MgYPd₄Sn₂ (C2/m) | DFT (PBEsol) | density of states within about 0.4 eV of the Fermi level 0.429 states/eV per atom
FeNb₂S₆, point defect P_{S} (site 1 of 3) in a sheet, 1-in-18 replacement | HSEsol (remark: doubtful: the cell's symmetry or starting geometry may have kept it from a lower structure) | net spin moment of the cell 8.008 μB | largest spin moment on one atom 2.954 μB
Ge₂Bi₃SbTe₈ (P1), point defect Ge_{Te}× (site 8 of 8), 28-atom supercell | N12-SX | computed widest gap near the Fermi level 0.550 eV | computed gap between filled and empty levels 0.000 eV
BaPd2Al3 (P6/mmm), Ag substituting for Pd, 1 in 12 | r2SCAN meta-GGA | lattice constant a 5.768 Å | lattice constant c 4.200 Å | mean distance from the doped site to its 6 nearest neighbours 2.744 Å | change in volume per atom 0.546 %
Ag₂Cu (P4/mmm), point defect Nᵢ×, 24-atom supercell | OFR2 | density of states within about 0.4 eV of the Fermi level 0.312 states/eV per atom
Mo3Co2PtAl2 (Pm) | HSE03 | density of states within about 0.4 eV of the Fermi level 0.597 states/eV per atom
NaAsS₂ (C2/c) | HSE06 hybrid DFT | computed band gap 2.17 eV; vs experiment: NaAsS2 (P21/c): band gap 2.23 eV
WPt2Ge3 (Pmc21), (010) surface, 9.3 Å film | r2SCAN meta-GGA | computed band gap 0.00 eV